PBEsol predicts that Ni2Sn (P4/nmm) has a room-temperature resistivity of 8.6 uOhm cm. r2SCAN gives TaNi2B2 (I4/mmm) (on the lattice of HfNi2B2) a room-temperature resistivity of 18.9 uOhm cm. r2SCAN gives Ba2HfTaO6 (P4/mmm) a room-temperature resistivity of 24.4 uOhm cm. In experiments on unstrained Mo (bcc, Im-3m), the resistivity is 5.2 μΩ cm (273 K). PBEsol gives molybdenum (Mo) ((111)-plane biaxial strain: -0.8%) a room-temperature resistivity of 5.1 uOhm cm. r2SCAN gives LuScIn (P4/nmm) a room-temperature resistivity of 104.1 uOhm cm. Experimentally, unstrained Pd (Fm-3m) has a resistivity of 10.8 μΩ cm (bulk value). r2SCAN predicts that palladium (Pd) (+1.5% equibiaxial strain in (111), other strain components zero) has a room-temperature resistivity of 10.9 uOhm cm. r2SCAN gives Zr2TaMo3 (P2/m) a room-temperature resistivity of 25.4 uOhm cm. PBEsol gives BaPdSi3 (I4mm) a room-temperature resistivity of 21.2 uOhm cm. As measured, PdCoO2 (delafossite, R-3m) at ambient pressure has a resistivity of 2.6 μΩ cm (in the basal plane, 300 K, transport). PBEsol predicts that PdCoO2 delafossite (pressure: 10 GPa) has a room-temperature resistivity of 3.4 uOhm cm. PBEsol gives W2NiPt (Pmmm) a room-temperature resistivity of 18.0 uOhm cm. PBEsol gives Li2IrGa (F-43m) a room-temperature resistivity of 6.7 uOhm cm. PBEsol predicts that BaCuSn2 (R-3m) has a room-temperature resistivity of 22.8 uOhm cm. PBEsol predicts that Ba2Al (I4/mmm) has a room-temperature resistivity of 38.5 uOhm cm. r2SCAN gives Nb2RuMo4 (R3m) a room-temperature resistivity of 30.7 uOhm cm. PBEsol predicts that Ti4GePN2 (P-6m2) has a room-temperature resistivity of 19.9 uOhm cm. PBEsol predicts that MgLaPt2Al2 (P-3m1) has a room-temperature resistivity of 32.7 uOhm cm. r2SCAN predicts that WCu5 (P-62m) has a room-temperature resistivity of 25.8 uOhm cm. r2SCAN gives MoPt5 (P-62m) a room-temperature resistivity of 53.2 uOhm cm. r2SCAN predicts that MgAgPdZn (F-43m) has a room-temperature resistivity of 5.5 uOhm cm. r2SCAN predicts that IrNiSn4 (P4/mmm) has a room-temperature resistivity of 12.2 uOhm cm. PBEsol gives HfZn2Si (P4/mmm) a room-temperature resistivity of 11.6 uOhm cm. PBEsol predicts that TaVW2 (Imm2) has a room-temperature resistivity of 8.0 uOhm cm. r2SCAN gives Ti2NbSn (Cmcm) a room-temperature resistivity of 66.5 uOhm cm. r2SCAN gives HfNbMo2 (Pm) (on the lattice of TiNbMo2) a room-temperature resistivity of 13.4 uOhm cm.